First-principles data

Compound & Symmetry & Case & Method & Remark & Result & measured \\
\hline
Li2MgCdBi2 & P-4m2 & - & DFT (LDA) & without LO-TO splitting & highest phonon wavenumber at q = 0 (without LO–TO splitting) 308 cm⁻¹ & - \\
K1 Li1 Te2 Zn1 & I$\bar{4}$m2 & - & DFT-PBEsol & - & a 4.339 Å; cell length c 14.69 Å; density 4.402 g/cm3; mean nearest-neighbour distance 2.903 Å & - \\
Al3 Co6 Mo1 Ti2 & P4/mmm & - & DFT (LDA) & - & calculated band gap 0.00 eV & - \\
Cd1 Mg1 Se1 Te1 & R3m & - & SG4 & without LO-TO splitting & highest phonon wavenumber at q = 0 (without LO–TO splitting) 247 cm⁻¹ & - \\
Hf1 O8 Ta3 & I4/mmm & - & r2SCAN-L & doubtful: the cells may differ in a second way, such as a distortion that only some of them made, so their differences needn't come from the stated change & mean density of states in a window of roughly ±0.4 eV centred on E$_F$ 0.949 states/eV per atom & - \\
Hg1 Ti2 Zr2 & Cmmm & - & SOGGA & - & mean density of states in a window of roughly ±0.2 eV centred on E$_F$ 1.135 states/eV per atom & - \\
FeAg2CuO4 & P2/m & +2.25% shear strain between [010] and [001] & PET-OMat-S (machine-learned potential) & doubtful: it relaxed to a cell whose proportions differ from the given one's by over 8% & strain energy 0.306 meV atom⁻¹; τ 0.358 GPa & - \\
Al3 Ni4 & I4/mmm & - & DFT (r2SCAN) & - & volume per atom 11.9 Å^3/atom & - \\
HfSiO$_4$ (hafnium silicate) & F$\bar{4}$3m & ε_[110] = +2.4%, uniaxial & MACE-MPA-0 (machine-learned potential) & - & volume per atom 23.5 Å^3/atom & unstrained HfSiO4 (I41/amd): volume = 10.73 Å³/atom (diffraction) \\
Cd1 Mg1 S6 Zn4 & P3m1 & - & DFT-PBEsol & - & density 3.957 g/cm3; mean nearest-neighbour distance 2.345 Å; a 3.866 Å; cell length c 19.15 Å; S-site bond length averaged over the 4 nearest neighbours 2.378 Å & - \\
Ca2 Si1 Zn1 & Fm$\bar{3}$m & - & DFT (r2SCAN) & - & mean density of states in a window of roughly ±0.2 eV centred on E$_F$ 0.241 states/eV per atom; average electron speed at the Fermi level 4.396 10⁵ m/s; Voigt–Reuss–Hill shear modulus 34.26 GPa; Young's modulus (Voigt–Reuss–Hill average) 81.84 GPa; elastic modulus C$_{11}$ 78.64 GPa; elastic modulus C$_{12}$ 27.67 GPa & - \\
B1 Ba1 S4 Y1 & C2/m & - & DFT (r2SCAN) & - & calculated direct gap E$_g$,dir 2.034 eV & - \\
WZn6 & Fm-3m & - & DFT (r2SCAN) & - & volume per atom 15.8 Å^3/atom & - \\
Ag4 Ge1 Se8 Ti1 Zn2 & C2 & - & AM05 & doubtful: it includes the strain energy of another functional's geometry & E$_{form}$ -0.36 eV/atom & - \\
Cr1 Ni6 Pb1 & P4/mmm & - & DFT (r2SCAN) & - & magnetization M 0.26 μB per atom & - \\
COS (carbonyl sulfide) & R3m & - & rMGGAC & - & calculated direct gap E$_g$,dir 5.847 eV & - \\